According to LDA, Be2SeTe (I-42d, #122) has a hole mass (harmonic mean over directions) of 0.394 m_e, a shear modulus (Hill average) of 49.35 GPa, a Young's modulus (Hill average) of 120.9 GPa, an elastic constant C11 of 120.7 GPa and an elastic constant C12 of 48.92 GPa. At the HSE06 level, InGa2AlAs4 (P-42m, #111) shows a volume of 24.2 Å³ per atom. According to PBEsol, Sc4Te5S (P-1) has an energy of formation of -1.30 eV per atom. At the PET-MAD-S 1.6 (machine-learned potential) level, MgZnPoTe (Cc, #9) (remark: without LO-TO splitting) shows a top optical phonon of 255 cm⁻¹. At the HSE06 level, NiZrO3 (R-3, #148) (+1.5% biaxial strain in the (10-10) plane, other dimensions held) shows a net moment of 0.40 μB per atom. At the B3LYP level, GaAl2N2P (Cm, #8) (-1.2% biaxial strain in the (100) plane) shows a calculated smallest direct gap of 1.460 eV. At the PBEsol level, wurtzite aluminum phosphide (P63mc, #186) (+2% biaxial strain in the (0001) plane) shows an energy relative to the unstrained cell of 9.336 meV/atom and a mean in-plane stress, positive in tension of 3.571 GPa. According to PBEsol, TiRuNiAl (F-43m, #216) (on the lattice of HfRuNiAl) has a lowest optical phonon at the zone centre (negative if imaginary) of 157.3 cm⁻¹. At the HSE06 level, 6H-zinc sulphide shows a calculated smallest direct gap of 3.409 eV. As measured, ZnS (P63mc) has a band gap of 3.84 eV (6H). According to HISS, VRh3 (Pm-3m, #221) (-1.2% uniaxial strain along [001]) has a volume of 13.0 Å³ per atom. In the lab, unstrained VRh3 (Pm-3m) shows a volume of 13.66 Å³/atom (diffraction). At the r²SCAN level, WRu2Li (Fm-3m, #225) shows a density of 12.07 g/cm³, a mean distance to the nearest neighbour of 2.599 Å, a lattice constant a of 6.002 Å and a mean distance from the Li site to its 8 nearest neighbours of 2.599 Å. At the SOGGA level, CsPH2 (Imm2) shows a lowest optical phonon at the zone centre (negative if imaginary) of 78.30 cm⁻¹. At the PBEsol level, Al4SbBi3 (P-43m, #215) shows a lowest optical phonon at the zone centre (negative if imaginary) of 39.49 cm⁻¹. At the PBEsol level, KBaSb (P63/mmc, #194) (remark: without LO-TO splitting) shows a top optical phonon of 177 cm⁻¹. At the PET-OMat-S (machine-learned potential) level, PbCdZn6Se8 (P-42m) shows a volume of 26.3 Å³ per atom. At the PBEsol level, Ti3MoC3N (Amm2) shows a volume of 9.8 Å³ per atom.